DFT results

KCaVO4 (space group Cmcm) / DFT-r2SCAN / largest spin moment on one atom 0.000 μB
InGaAsP (space group Pmm2) / DFT-PBE (remark: doubtful: the gap is so narrow that the bands may be crossed or inverted) / computed smallest direct gap 0.075 eV
cubic aluminium arsenide / DFT-PBE / volume 24 Å³ per atom [observed: volume = 22.67 Å³/atom (diffraction)]
scandium orthoaluminate (ScAlO3) (space group R3c) / DFT-HSE06 / computed band gap 6.7 eV